{"compound": "tetragonal In₄Ag₃", "space_group": "I4/mmm", "system": "biaxial ε_∥ = -1.5%, (001) plane", "method": "DFT (LDA)", "unit-cell parameter a [angstrom]": 3.033, "lattice parameter c [angstrom]": 29.84, "volumetric mass density [g/cc]": 9.473, "mean nearest-neighbour distance [angstrom]": 2.964, "shortest center-to-vertex distance in the Ag coordination polyhedron [angstrom]": 2.954, "maximum first-shell Ag–neighbour separation r_max [angstrom]": 3.033}
{"compound": "Ni2Cu5", "space_group": "R-3m", "system": "-1.2% biaxial strain in the (0001) plane", "method": "DFT (LDA)", "unit-cell parameter a [angstrom]": 2.434, "lattice parameter c [angstrom]": 42.84, "volumetric mass density [g/cc]": 9.861, "mean nearest-neighbour distance [angstrom]": 2.434, "shortest center-to-vertex distance in the Cu coordination polyhedron [angstrom]": 2.434, "maximum first-shell Cu–neighbour separation r_max [angstrom]": 2.504}
{"compound": "ordered SnS₁.₂₅Se₀.₇₅", "system": "2D form", "method": "DFT (PBEsol)", "unit-cell parameter a [angstrom]": 3.706, "b lattice parameter [angstrom]": 12.81, "mean nearest-neighbour distance [angstrom]": 2.601, "thickness d from the bottommost to the topmost atom [angstrom]": 3.298}
{"compound": "Pb2HfTiO6", "space_group": "P4/mmm", "system": "at 2 GPa", "method": "DFT (PBE)", "unit-cell parameter a [angstrom]": 4.077, "lattice parameter c [angstrom]": 8.055, "volumetric mass density [g/cc]": 9.136, "mean nearest-neighbour distance [angstrom]": 2.155, "shortest center-to-vertex distance in the O coordination polyhedron [angstrom]": 1.922, "maximum first-shell O–neighbour separation r_max [angstrom]": 2.106}
{"compound": "β-K2SO4-type barium orthosilicate", "system": "external pressure of 3 GPa", "method": "DFT (PBEsol)", "unit-cell parameter a [angstrom]": 7.405, "b lattice parameter [angstrom]": 5.676, "lattice parameter c [angstrom]": 10.04, "volumetric mass density [g/cc]": 5.771, "mean nearest-neighbour distance [angstrom]": 1.917, "shortest center-to-vertex distance in the O coordination polyhedron [angstrom]": 1.633, "experiment": "Ba2SiO4 (Pnma): a = 7.507, b = 5.811, c = 10.22 Å (powder XRD, on the paper's own axes); Ba2SiO4 (Pnma) at ambient pressure: density = 5.4 g/cm³"}
{"compound": "Ca3CdO4", "space_group": "Cmmm", "system": "-0.5% uniaxial strain along [100]", "method": "DFT (PBEsol)", "unit-cell parameter a [angstrom]": 6.655, "b lattice parameter [angstrom]": 9.523, "lattice parameter c [angstrom]": 3.379, "volumetric mass density [g/cc]": 4.600, "mean nearest-neighbour distance [angstrom]": 2.360, "shortest center-to-vertex distance in the Ca coordination polyhedron [angstrom]": 2.345}
{"compound": "ScInO3", "space_group": "R32", "system": "+1% uniaxial strain along [1-100]", "method": "DFT (PBEsol)", "unit-cell parameter a [angstrom]": 5.434, "lattice parameter c [angstrom]": 14.41, "volumetric mass density [g/cc]": 5.657, "mean nearest-neighbour distance [angstrom]": 2.092, "shortest center-to-vertex distance in the Sc coordination polyhedron [angstrom]": 2.063, "maximum first-shell Sc–neighbour separation r_max [angstrom]": 2.193}
{"compound": "rhombohedral Fe₂LaSrO₆", "space_group": "R32", "method": "DFT (PBEsol)", "unit-cell parameter a [angstrom]": 5.388, "lattice parameter c [angstrom]": 13.14, "volumetric mass density [g/cc]": 6.550, "mean nearest-neighbour distance [angstrom]": 2.037}
{"compound": "ZrTaNb2N4", "space_group": "Pmm2", "system": "+2.4% biaxial strain in the (001) plane", "method": "DFT (PBEsol)", "unit-cell parameter a [angstrom]": 3.073, "b lattice parameter [angstrom]": 5.636, "lattice parameter c [angstrom]": 5.121, "volumetric mass density [g/cc]": 9.624, "mean nearest-neighbour distance [angstrom]": 2.206, "shortest center-to-vertex distance in the Ta coordination polyhedron [angstrom]": 2.197}
{"compound": "In2GaN3", "space_group": "P3m1", "method": "DFT (PBEsol)", "unit-cell parameter a [angstrom]": 3.417, "lattice parameter c [angstrom]": 16.75, "volumetric mass density [g/cc]": 6.695, "mean nearest-neighbour distance [angstrom]": 2.054}
{"compound": "tetragonal BYNO (Ba₂YNbO₆)", "space_group": "P4/mmm", "method": "DFT (PBE)", "unit-cell parameter a [angstrom]": 4.277, "lattice parameter c [angstrom]": 8.525, "volumetric mass density [g/cc]": 5.883, "mean nearest-neighbour distance [angstrom]": 2.233, "experiment": "Ba2YNbO6 (Fm-3m): density = 6.11 g/cm³"}
{"compound": "monoclinic Ga₂InN₃", "space_group": "Cm", "method": "DFT (PBEsol)", "unit-cell parameter a [angstrom]": 12.18, "b lattice parameter [angstrom]": 3.290, "lattice parameter c [angstrom]": 7.862, "volumetric mass density [g/cc]": 6.477, "mean nearest-neighbour distance [angstrom]": 1.974, "β angle of the conventional unit cell [deg]": 105.4}
{"compound": "HgO", "space_group": "F-43m", "method": "DFT (PBE)", "unit-cell parameter a [angstrom]": 5.309, "volumetric mass density [g/cc]": 9.614, "mean nearest-neighbour distance [angstrom]": 2.299, "shortest interatomic distance involving Hg [angstrom]": 2.299, "experiment": "HgO (montroydite, Pnma): density = 11.2 g/cm³ (synthetic)"}
{"compound": "orthorhombic titanium monosilicide (TiSi)", "space_group": "Cmmm", "method": "DFT (PBEsol)", "unit-cell parameter a [angstrom]": 3.632, "b lattice parameter [angstrom]": 4.102, "lattice parameter c [angstrom]": 3.788, "volumetric mass density [g/cc]": 4.470, "mean nearest-neighbour distance [angstrom]": 2.624, "experiment": "TiSi (orthorhombic, Pnma): density = 4.34 g/cm³ (printed as specific gravity)"}
{"compound": "orthorhombic ordered Hf₀.₅Ti₀.₅VO₄", "space_group": "Imm2", "system": "biaxial ε_∥ = +0.8%, (001) plane", "method": "DFT (LDA)", "unit-cell parameter a [angstrom]": 6.477, "b lattice parameter [angstrom]": 6.548, "lattice parameter c [angstrom]": 5.862, "volumetric mass density [g/cc]": 6.094, "mean nearest-neighbour distance [angstrom]": 1.887, "shortest center-to-vertex distance in the V coordination polyhedron [angstrom]": 1.856}
{"compound": "tetragonal lead hafnate (PbHfO₃)", "space_group": "I4/m", "method": "DFT (PBEsol)", "unit-cell parameter a [angstrom]": 12.98, "lattice parameter c [angstrom]": 3.934, "volumetric mass density [g/cc]": 8.687, "mean nearest-neighbour distance [angstrom]": 2.013, "shortest center-to-vertex distance in the O coordination polyhedron [angstrom]": 1.915, "maximum first-shell O–neighbour separation r_max [angstrom]": 2.052}
{"compound": "trigonal ordered Ge₀.₁₂₅Si₀.₈₇₅", "space_group": "P3m1", "method": "DFT (PBEsol)", "unit-cell parameter a [angstrom]": 3.843, "lattice parameter c [angstrom]": 12.71, "volumetric mass density [g/cc]": 2.751, "mean nearest-neighbour distance [angstrom]": 2.358}
{"compound": "ScTaO4", "space_group": "Cmc21", "system": "+1.6% biaxial strain in the (100) plane", "method": "DFT (PBE)", "unit-cell parameter a [angstrom]": 3.712, "b lattice parameter [angstrom]": 16.14, "lattice parameter c [angstrom]": 5.342, "volumetric mass density [g/cc]": 6.013, "mean nearest-neighbour distance [angstrom]": 1.974, "shortest center-to-vertex distance in the O coordination polyhedron [angstrom]": 1.848}
{"compound": "monoclinic ordered Sn₀.₂Ge₀.₁Si₀.₇", "space_group": "Cm", "system": "biaxial ε_∥ = -2%, (010) plane", "method": "DFT (PBE)", "unit-cell parameter a [angstrom]": 20.54, "b lattice parameter [angstrom]": 4.087, "lattice parameter c [angstrom]": 5.623, "volumetric mass density [g/cc]": 3.704, "mean nearest-neighbour distance [angstrom]": 2.394, "shortest center-to-vertex distance in the Si coordination polyhedron [angstrom]": 2.337}
{"compound": "Ba4PbTi5O15", "space_group": "P4/mmm", "system": "+1.5% biaxial strain in the (001) plane", "method": "DFT (PBE)", "unit-cell parameter a [angstrom]": 4.070, "lattice parameter c [angstrom]": 19.82, "volumetric mass density [g/cc]": 6.248, "mean nearest-neighbour distance [angstrom]": 2.172, "shortest center-to-vertex distance in the Ba coordination polyhedron [angstrom]": 2.848, "maximum first-shell Ba–neighbour separation r_max [angstrom]": 2.878}
{"compound": "hexagonal AlBaGe", "space_group": "P6̄m2", "system": "biaxial ε_∥ = +1.5%, (0001) plane", "method": "DFT (PBE)", "unit-cell parameter a [angstrom]": 4.449, "lattice parameter c [angstrom]": 5.125, "volumetric mass density [g/cc]": 4.478, "mean nearest-neighbour distance [angstrom]": 2.922, "shortest center-to-vertex distance in the Al coordination polyhedron [angstrom]": 2.569, "maximum first-shell Al–neighbour separation r_max [angstrom]": 2.569, "experiment": "unstrained AlBaGe (P-6m2): a = 4.351, c = 5.14 Å (experimental lattice constant quoted from Evans et al.)"}
{"compound": "tetragonal thulium nickel borocarbide (TmNi₂B₂C)", "space_group": "I4/mmm", "method": "DFT (PBE)", "unit-cell parameter a [angstrom]": 3.535, "lattice parameter c [angstrom]": 10.38, "volumetric mass density [g/cc]": 8.194, "mean nearest-neighbour distance [angstrom]": 1.855, "experiment": "a = 3.49, c = 10.628 Å (5 K, 11B-enriched, neutron powder diffraction)"}
{"compound": "monoclinic Ni₃PtCo₂Fe₆", "space_group": "Pm", "system": "biaxial ε_∥ = -1.2%, (001) plane", "method": "DFT (PBE)", "unit-cell parameter a [angstrom]": 5.695, "b lattice parameter [angstrom]": 3.530, "lattice parameter c [angstrom]": 7.355, "volumetric mass density [g/cc]": 9.746, "mean nearest-neighbour distance [angstrom]": 2.486, "shortest center-to-vertex distance in the Fe coordination polyhedron [angstrom]": 2.460}
{"compound": "wurtzite InAs", "space_group": "P63mc", "system": "-3% biaxial strain in the (0001) plane", "method": "DFT (PBEsol)", "unit-cell parameter a [angstrom]": 4.170, "lattice parameter c [angstrom]": 7.189, "volumetric mass density [g/cc]": 5.822, "mean nearest-neighbour distance [angstrom]": 2.593, "shortest center-to-vertex distance in the In coordination polyhedron [angstrom]": 2.593, "maximum first-shell In–neighbour separation r_max [angstrom]": 2.630, "experiment": "unstrained InAs (wurtzite, P63mc): a = 4.274 Å; unstrained InAs (zincblende, F-43m): density = 5.67 g/cm³ (300 K)"}
{"compound": "wurtzite aluminum arsenide", "method": "DFT (LDA)", "unit-cell parameter a [angstrom]": 3.975, "lattice parameter c [angstrom]": 6.538, "volumetric mass density [g/cc]": 3.782, "mean nearest-neighbour distance [angstrom]": 2.438, "experiment": "AlAs (zincblende, F-43m): density = 3.76 g/cm³ (calculated from lattice parameter)"}
{"compound": "orthorhombic GaIn₂As₃", "space_group": "Imm2", "system": "biaxial ε_∥ = +2%, (001) plane", "method": "DFT (PBE)", "unit-cell parameter a [angstrom]": 4.352, "b lattice parameter [angstrom]": 13.06, "lattice parameter c [angstrom]": 5.919, "volumetric mass density [g/cc]": 5.175, "mean nearest-neighbour distance [angstrom]": 2.576, "shortest center-to-vertex distance in the As coordination polyhedron [angstrom]": 2.516}
{"compound": "tetragonal ordered SrHf₀.₅Ti₀.₅O₃", "space_group": "I4/m", "system": "biaxial ε_∥ = -1%, (001) plane", "method": "DFT (PBEsol)", "unit-cell parameter a [angstrom]": 5.555, "lattice parameter c [angstrom]": 8.118, "volumetric mass density [g/cc]": 6.597, "mean nearest-neighbour distance [angstrom]": 2.089, "shortest center-to-vertex distance in the O coordination polyhedron [angstrom]": 1.945, "maximum first-shell O–neighbour separation r_max [angstrom]": 2.076}
{"compound": "orthorhombic Al₂CuCo", "space_group": "Cmme", "system": "biaxial ε_∥ = -1.5%, (001) plane", "method": "DFT (PBE)", "unit-cell parameter a [angstrom]": 4.945, "b lattice parameter [angstrom]": 7.788, "lattice parameter c [angstrom]": 5.079, "volumetric mass density [g/cc]": 5.991, "mean nearest-neighbour distance [angstrom]": 2.476, "shortest center-to-vertex distance in the Co coordination polyhedron [angstrom]": 2.475}
{"compound": "cubic ordered Rb₀.₇₅Na₀.₂₅MgF₃", "space_group": "Im3̄m", "system": "biaxial ε_∥ = +2.25%, (111) plane", "method": "DFT (PBE)", "unit-cell parameter a [angstrom]": 8.263, "volumetric mass density [g/cc]": 3.562, "mean nearest-neighbour distance [angstrom]": 2.227, "shortest center-to-vertex distance in the Na coordination polyhedron [angstrom]": 2.835, "maximum first-shell Na–neighbour separation r_max [angstrom]": 2.929, "out-of-plane strain ε_⊥ for the (111) orientation [%]": -1.336}
{"compound": "Ge3Sb2S3Te3", "space_group": "Cm", "system": "-0.75% biaxial strain in the (100) plane", "method": "DFT (r2SCAN)", "unit-cell parameter a [angstrom]": 13.05, "b lattice parameter [angstrom]": 5.845, "lattice parameter c [angstrom]": 8.835, "volumetric mass density [g/cc]": 5.044, "mean nearest-neighbour distance [angstrom]": 2.561, "shortest center-to-vertex distance in the Te coordination polyhedron [angstrom]": 2.727}
{"compound": "rhombohedral Zn₂CdS₃", "space_group": "R3", "method": "DFT (PBE)", "unit-cell parameter a [angstrom]": 6.857, "lattice parameter c [angstrom]": 19.50, "volumetric mass density [g/cc]": 4.258, "mean nearest-neighbour distance [angstrom]": 2.390, "shortest center-to-vertex distance in the Zn coordination polyhedron [angstrom]": 2.338, "maximum first-shell Zn–neighbour separation r_max [angstrom]": 2.415}
{"compound": "cubic SnNiRhMn", "space_group": "F4̄3m", "system": "biaxial ε_∥ = +3%, (111) plane", "method": "DFT (PBEsol)", "unit-cell parameter a [angstrom]": 6.196, "volumetric mass density [g/cc]": 9.375, "mean nearest-neighbour distance [angstrom]": 2.574, "shortest center-to-vertex distance in the Ni coordination polyhedron [angstrom]": 2.553, "maximum first-shell Ni–neighbour separation r_max [angstrom]": 2.726, "out-of-plane strain ε_⊥ for the (111) orientation [%]": -1.951}